Task: estimate the r²SCAN result for Si₂TiZr (space group Pmm2) (at 6 GPa).
Answer: longest Ti bond length in the first coordination shell 3.393 Å and volume strain ε_V -4.858 %

Task: estimate the GGA-PBEsol result for AgSbSn (space group R3̄m).
Answer: ρ 7.614 g/cm^3, avg. NN distance r_NN 2.896 Å, a-axis lattice constant 4.750 Å, unit-cell edge length c 23.33 Å and mean bond length between the Ag site and its 8 nearest neighbours 2.912 Å

Task: estimate the HSE12s result for inverse Heusler Fe2CoSi (space group F-43m) (+1% biaxial strain in the (001) plane) (remark: doubtful: the run may have ended in a false, metastable or unconverged electronic or spin state).
Answer: electronic DOS in a window of about ±0.2 eV centered on the Fermi energy 0.432 states/eV per atom, spin polarization around the Fermi energy -53.76 % and highest spin magnetic moment among all atomic sites 3.176 μB

Q: What does r2SCAN+D3(BJ) give for Pt₂S₂Se₄Ti (space group P3m1)?
A: The a-axis lattice constant is 3.619 Å, the unit-cell edge length c is 16.42 Å, the ρ is 7.294 g/cm^3, the avg. NN distance r_NN is 2.473 Å, the smallest first-neighbour distance of selenium is 2.484 Å and the longest Se bond length in the first coordination shell is 2.590 Å.

Task: estimate the HSE result for SnSb2Te4 (space group R-3m).
Answer: computed electronic band gap 0.5 eV

Task: estimate the PET-OMAD-S (machine-learned potential) result for InNbO₈P₂ (space group C2/m) (at 9 GPa).
Answer: mean atomic volume 12 Å³/atom

In the lab, InN (P63mc) shows a bulk modulus of 125.5 GPa (powder, x-ray diffraction in a diamond-anvil cell).
Q: What does PET-OMat-S+D3(BJ) (machine-learned potential) give for wurtzite indium(III) nitride?
A: The bulk modulus B_0 is 129 GPa.

Q: What does PET-OMAD-S (machine-learned potential) give for Pb5STe2Se2 (space group Imm2) (+1.5% uniaxial strain along [010])?
A: The elastic strain energy is 2.320 meV atom⁻¹ and the tension-positive uniaxial stress is 1.611 GPa.

Q: What does r²SCAN give for ilmenite-type zinc metasilicate?
A: The computed electronic band gap is 4.7 eV.

Task: estimate the MACE-MPA-0 (machine-learned potential) result for Pb₂SeTe₄Zn₃ (space group I4mm).
Answer: lowest ω_opt(Γ) (< 0 if imaginary) -123.2 cm⁻¹

Task: estimate the GGA-PBEsol result for LaY4 (space group I4/m).
Answer: formation energy 0.0 eV atom⁻¹

Experimentally, unstrained Fe0.5Ni0.5 (alloy, Fm-3m) has an ordered moment of 2.6 μB (for Fe, neutron diffraction and magnetometry).
Task: estimate the GGA-PBEsol result for L10 FeNi (space group P4/mmm) ([100], [001] shear strain component = +1.12%).
Answer: electronic DOS in a window of about ±0.2 eV centered on the Fermi energy 0.645 states/eV per atom, ⟨v_F⟩ 4.531 10⁵ m/s, spin polarization around the Fermi energy -31.05 %, highest spin magnetic moment among all atomic sites 2.533 μB, elastic strain energy 0.618 meV atom⁻¹ and shear stress σ_s 1.642 GPa

Task: estimate the GGA-PBEsol result for Pb₇STe₆ (space group C2/m) (-0.5% (001) biaxial strain).
Answer: computed electronic band gap 0.4 eV

As measured, unstrained Ca2In (Pnma) has a volume of 32.53 Å³/atom (diffraction).
Task: estimate the r²SCAN result for Ca2In (space group Pnma) (+1% biaxial strain in the (001) plane).
Answer: mean atomic volume 33 Å³/atom

Task: estimate the HSE result for Ag₄Sn (space group R3̄m).
Answer: formation energy 0.1 eV atom⁻¹

Task: estimate the DD-r2SCANH result for Rb2AlGaS4 (space group C2) (remark: doubtful: the cell may not be fully relaxed).
Answer: computed smallest valence-to-conduction band gap at the same k-point 5.459 eV

Q: What does HISS give for AlCu₈ (space group I4/mmm)?
A: The electronic DOS in a window of about ±0.2 eV centered on the Fermi energy is 0.232 states/eV per atom.

Task: estimate the revPBE0 result for Hf₂S₇Se₃Zr₃ (space group P3m1).
Answer: computed smallest valence-to-conduction band gap at the same k-point 2.143 eV

Q: What does DFT-LDA give for Co₅Sb₂Y₂ (space group P4/mmm)?
A: The net magnetization is 0.4 μB per atom.

Q: What does GGA-PBEsol give for dolomite C₂CaMgO₆ (uniaxial strain ∥ [112̄0]: +0.8%) (remark: doubtful: two programs disagree under PBEsol)?
A: The hole effective mass (harmonic mean over directions) is 3.900 m_e.

Q: What does GGA-PBEsol give for hcp Cu (space group P63/mmc) (+4.5% biaxial strain in the (0001) plane, other dimensions held) (remark: without LO-TO splitting)?
A: The highest Γ-point phonon frequency is 228 cm⁻¹.

Task: estimate the SevenNet-l3i5 (machine-learned potential) result for F₂O₂Pb₂Pt (space group I4/mmm).
Answer: elastic stiffness coefficient c44 21.52 GPa, VRH Poisson's ratio 0.363, polycrystalline longitudinal elastic wave velocity v_l 3.715 km s⁻¹, aggregate shear-wave velocity V_S 1.724 km s⁻¹ and Debye temperature from elastic constants 226.2 K

Task: estimate the HSE result for Pb₅Se₃Te₂ (space group C2/m) (at 1.5 GPa).
Answer: computed smallest valence-to-conduction band gap at the same k-point 0.876 eV

Q: What does HSE give for BeMnSeTe (space group P3m1)?
A: The ρ is 4.635 g/cm^3, the avg. NN distance r_NN is 2.428 Å, the a-axis lattice constant is 4.036 Å, the unit-cell edge length c is 20.61 Å and the mean bond length between the Mn site and its 4 nearest neighbours is 2.627 Å.